Computed values

LDA run on ordered Sn₀.₃₇₅Ge₀.₆₂₅S₀.₅Se₀.₅, 2D slab finished: me* = 0.16 m₀
PBEsol run on Hf5SnN6 (C2/m), +1.2% biaxial strain in the (010) plane finished: distance from Hf to its farthest first-shell neighbor = 2.334 Å, strain component in the direction normal to (010) = -0.841 %
PBE+D3(BJ) run on ordered HfS₀.₄Se₁.₆ (No. 164), -1.5% biaxial strain in the (0001) plane finished: strain component in the direction normal to (0001) = 0.553 %
r2SCAN+D4 run on TlNa2AgO2 (I4mm) finished: direction-averaged hole mass mh (harmonic mean) = 0.493 m₀
rSCAN run on AuCu5Sn6 (P-3m1) (remark: doubtful: it includes the strain energy of another functional's geometry) finished: formation enthalpy = -0.01 eV atom⁻¹
HSE06@PBE run on InGa2AlO6 (R3), -2.25% uniaxial strain along [1-100], other dimensions held finished: calculated minimum direct band gap = 5.001 eV
PBE+D4 run on CaCO₃ (No. 62), -1% uniaxial strain along [001] finished: calculated minimum direct band gap = 4.729 eV
PW91 run on CoIr₃ (No. 65), +0.75% biaxial strain in the (001) plane finished: magnetic moment per atom = 0.00 μB/atom
r2SCAN run on Fe₂Na₆O₅ (No. 136) finished: magnetic moment per atom = 0.00 μB/atom
PBEsol run on ordered Cd₀.₂₅Hg₀.₇₅Te (No. 115), +4.5% shear strain between [100] and [001] (remark: without LO-TO splitting) finished: highest Γ-point phonon frequency = 146 1/cm
PBE run on TaLi₂SbO₆ (No. 148) finished: direction-averaged hole mass mh (harmonic mean) = 2.270 m₀, modulus of rigidity (Hill average) = 102.5 GPa, E_VRH = 249.6 GPa, elastic stiffness constant C11 = 271.1 GPa, elastic stiffness constant C12 = 57.39 GPa
PBE run on PbBaOS (No. 160), +1% uniaxial strain along [0001] finished: me* = 0.29 m₀
MACE-MPA-0+D3(BJ) (machine-learned potential) run on rutile TiO₂ (No. 136) finished: V/N = 10.5 A^3/atom [measured: volume 10.40 Å³/atom (diffraction)]
HSE06@PBE run on ordered NaCl₀.₇₅Br₀.₂₅ (No. 47) finished: calculated band gap Eg = 4.81 eV
MACE-MPA-0 (machine-learned potential) run on HfC (No. 194) finished: formation enthalpy = -0.70 eV atom⁻¹ [measured: HfC (fcc metal sublattice, Fm-3m): formation enthalpy -208 kJ/mol, or -1.08 eV/atom (298 K)]
PBE run on Zr₂HfBa₃O₉ (No. 65), +1% biaxial strain in the (001) plane finished: lattice parameter a = 6.034 Å, b = 18.10 Å, unit cell dimension c = 4.202 Å, theoretical density = 6.634 g cm⁻³, mean nearest-neighbor separation = 2.289 Å, smallest first-neighbour distance of oxygen = 2.101 Å
SevenNet-l3i5 (machine-learned potential) run on Al₂CdO₄ (No. 63) finished: V/N = 9.8 A^3/atom
PBEsol run on ordered Mg₀.₅Zn₀.₅Te (No. 156) finished: lattice parameter a = 4.400 Å, unit cell dimension c = 7.302 Å, theoretical density = 4.677 g cm⁻³, mean nearest-neighbor separation = 2.672 Å, smallest first-neighbour distance of tellurium = 2.635 Å, distance from Te to its farthest first-shell neighbor = 2.798 Å
PBE run on Te2MoO9 (Cmmm) (remark: doubtful: the gap is so narrow that the bands may be inverted) finished: me* = 0.35 m₀
PBEsol run on Al₂Nb₃Ti₃C₄ (No. 156), +2% uniaxial strain along [11-20], other dimensions held finished: density of states N(E) averaged over approximately EF ± 0.4 eV = 0.331 states/eV per atom, E(ε) − E(0) = 5.265 meV atom⁻¹, uniaxial stress (tension positive) = 6.851 GPa
optB88-vdW run on BiSbO2Te2 (Cmmm), at 4.5 GPa finished: density of states N(E) averaged over approximately EF ± 0.2 eV = 0.342 states/eV per atom
PET-OMAD-S+D3(BJ) (machine-learned potential) run on Al₅InP₆ (No. 156) finished: elastic stiffness constant C44 = 34.49 GPa, Poisson's ratio (Hill) = 0.297, theoretical Vickers hardness (Hv, empirical model) = 5.976 GPa, longitudinal sound velocity vl (polycrystalline) = 6.859 km s⁻¹, polycrystalline transverse sound velocity = 3.686 km s⁻¹, Debye temperature from elastic constants = 446.3 K
r2SCAN run on ordered CuGa₀.₅Al₀.₅O₂ (No. 164), -3% biaxial strain in the (0001) plane, other dimensions held finished: me* = 0.58 m₀
PBEsol run on NiCoB₂ (No. 38), -1.5% biaxial strain in the (001) plane finished: distance from B to its farthest first-shell neighbor = 2.130 Å